First-principles data

- ordered Ge0.125Si0.875C (P3m1): PBE0@PBE theoretical smallest direct gap 5.048 eV
- SnO2 (P3121): HSEsol theoretical smallest direct gap 3.336 eV; vs measured: SnO2 (P42/mnm): band gap = 3.47 eV (298 K)
- InGa2P3 (I-4m2): r2SCAN+D3(BJ) theoretical smallest direct gap 1.687 eV
- ordered GeS0.125Se0.875 (Pm), (001) in-plane biaxial strain of +2.4%, no out-of-plane cell relaxation: rev-vdW-DF2 theoretical smallest direct gap 1.007 eV
- ordered Sn1.5Ge1.5N4 (P-6): DFT-PBE theoretical smallest direct gap 0.559 eV
- ordered In0.5Ga0.5N (P3m1), uniaxially strained by -1% along [11-20]: PBE0@PBE theoretical smallest direct gap 1.934 eV; vs measured: In0.5Ga0.5N (alloy, wurtzite, P63mc): band gap = 1.75 eV (film, 295 K, optical absorption)
- ordered Hg2Sn0.5Ge0.5Se4 (C2), uniaxially strained by +3.6% along [010]: HSE06@PBE theoretical smallest direct gap 0.984 eV
- B3Sb2As (Imm2), +1.5% biaxial strain parallel to (001): DFT-PBEsol theoretical smallest direct gap 1.120 eV
- Ga6P3As2Sb (P1): DFT-PBEsol (remark: doubtful: it relaxed to a cell whose proportions differ from the given one's by over 8%) theoretical smallest direct gap 0.342 eV
- AlB3P4 (P-43m), uniaxially strained by +1.5% along [111]: DFT-PBE theoretical smallest direct gap 0.798 eV
- ZrSSe, sheet: DFT-PBEsol theoretical smallest direct gap 0.771 eV
- Cd3Zn3Se2Te4 (P3m1), uniaxially strained by +2% along [1-100]: GLLB-SC theoretical smallest direct gap 0.612 eV
- YGaAl2O6 (R32): HSE06@PBE theoretical smallest direct gap 4.197 eV
- MgInAlO4 (R3m), under 4.5 GPa: DFT-PBEsol theoretical smallest direct gap 2.762 eV
- Ba2NF (P-3m1): HSE06@PBE theoretical smallest direct gap 2.659 eV
- W4S5Se3 (P3m1), -3% biaxial strain in the (0001) plane, other dimensions held: PBE0 theoretical smallest direct gap 2.821 eV
- YScSi2O7 (C2), +0.8% biaxial strain parallel to (100): GW (G₀W₀@PBE) theoretical smallest direct gap 7.731 eV
- ZrSn3S8, sheet: rSCAN theoretical smallest direct gap 1.542 eV
- ordered Hg0.25Mg0.75S0.75Se0.25 (P3m1): DFT-HSE06 theoretical smallest direct gap 2.177 eV
- cubic perovskite CaHfO3 (Pm-3m): rSCAN theoretical smallest direct gap 4.248 eV
- W2Mo2SSe7 (P3m1), -0.8% biaxial strain in the (0001) plane: PBE0@PBE theoretical smallest direct gap 2.249 eV
- ordered Cd0.5Hg0.5BrI (Pmm2): HSE06@PBE theoretical smallest direct gap 2.361 eV
- ordered AlSe0.5S0.5 (Pmn21), uniaxially strained by -0.8% along [100]: HSE06@PBE theoretical smallest direct gap 2.500 eV
- ordered AgAl0.5Ga0.5Te2 (I-4): DFT-PBEsol theoretical smallest direct gap 0.649 eV